DFT results

Ba2MnO2Cl2 (I4/mmm)
functional: DFT-r2SCAN
remark: not the ground state
magnetic moment: 0.71 μB/atom

ZrVBr6 (P-31m)
functional: HSE06+D3(BJ)
magnetic moment: 0.00 μB/atom

NiIr2 (P-3m1), on the lattice of RuIr2
functional: DFT-PBEsol
magnetic moment: 0.15 μB/atom

tetragonal CoRhYP₂ (I4̄m2)
functional: PBEsol+SOC
remark: not the ground state
magnetic moment: 0.19 μB/atom

K2TiH5 (P4/mmm)
functional: DFT-PBEsol
magnetic moment: 0.00 μB/atom

B2 FeCo, -3% (111) biaxial strain
functional: mTASK
magnetic moment: 2.46 μB/atom
measured: unstrained FeCo (Pm-3m): saturation moment per atom 2.4 μB (nearly complete atomic order)

tetragonal Al₂InFe (I4/mmm)
functional: PBEsol+SOC
magnetic moment: 0.10 μB/atom

trigonal Ga₂MnS₄ (P3̄m1)
functional: TASK
remark: not the ground state
magnetic moment: 0.71 μB/atom

K2NiF4-type MnSr₂O₄, (100) in-plane biaxial strain of +2.4%, no out-of-plane cell relaxation
functional: DFT-r2SCAN
remark: not the ground state
magnetic moment: 0.43 μB/atom

orthorhombic PbIn₅Fe₆ (Immm)
functional: DFT-PBEsol
magnetic moment: 0.93 μB/atom

hexagonal Co₅Mn (P6̄2m)
functional: DFT-PBEsol
remark: doubtful
magnetic moment: 0.54 μB/atom

tetragonal RhFr₂F₅ (P4/mmm), -1% (001) biaxial strain
functional: DFT-r2SCAN
magnetic moment: 0.00 μB/atom

tetragonal RhFeSi₂ (P4/mmm), lattice fixed to that of FeCoSi₂
functional: DFT (LDA)
magnetic moment: 0.17 μB/atom

tetragonal NiRhFe (I4mm)
functional: BLYP
magnetic moment: 1.14 μB/atom

MnFeCoSn (Pmmm)
functional: DFT-HSE06
remark: doubtful: it relaxed to a cell whose proportions differ from the given one's by over 8%
magnetic moment: 2.19 μB/atom
measured: MnFeCoSn (F-43m): saturation moment per atom 1.025 μB (5 K, SQUID-VSM magnetometry)

triclinic NiC₂N₂S₂ (P1̄)
functional: LDA+U
magnetic moment: 0.00 μB/atom

orthorhombic FeAlO₃ (Amm2)
functional: optB88-vdW
remark: not the ground state
magnetic moment: 0.67 μB/atom
measured: FeAlO3 (orthorhombic, Pna21): saturation moment per atom 0.08 μB (powder, approximate, spontaneous magnetization per Fe)

cubic Au₇V (Fm3̄m)
functional: PBEsol+SOC
magnetic moment: 0.42 μB/atom

Co5Pd (P-3m1), at 5 GPa
functional: DFT-r2SCAN
magnetic moment: 1.60 μB/atom

CuV2O4 (Fd-3m)
functional: DFT (LDA)
remark: not the ground state
magnetic moment: 0.39 μB/atom

monoclinic VMgI₄ (P2/m)
functional: HLE17
magnetic moment: 0.50 μB/atom

LaCo2Ga2B (P4/mmm)
functional: PBEsol+SOC
magnetic moment: 0.24 μB/atom

orthorhombic In₃Zn₃La₃Eu₂Ca (Imm2)
functional: HSE12s
magnetic moment: 1.20 μB/atom

cubic V₄WMn (F4̄3m)
functional: AM05
magnetic moment: 0.28 μB/atom